Task: estimate the HSE06 result for Ga2Te3 (space group P61).
Answer: calculated energy band gap 1.44 eV
Measurements on Ga2Te3 (sphalerite, F-43m) find a band gap of 1.35 eV (298 K).

Task: estimate the PBEsol result for γ-CsPbI3 (space group Pnma) (+1.5% biaxial strain in the (001) plane).
Answer: cell volume per atom 44.2 Å^3/atom
Experimentally, unstrained CsPbI3 (Pnma) has a volume of 47.46 Å³/atom (295 K, diffraction).

Task: estimate the MACE-MPA-0 (machine-learned potential) result for VCoGe (space group Pnma) (ε_biax = -0.8% in the (001) plane).
Answer: strain energy per atom 1.250 meV atom⁻¹ and average in-plane normal stress (+ tensile, − compressive) -1.917 GPa

Q: What does MACE-MPA-0 (machine-learned potential) give for WTi3O8 (space group Immm) (remark: without LO-TO splitting)?
A: The highest Γ-point phonon frequency is 688 cm⁻¹.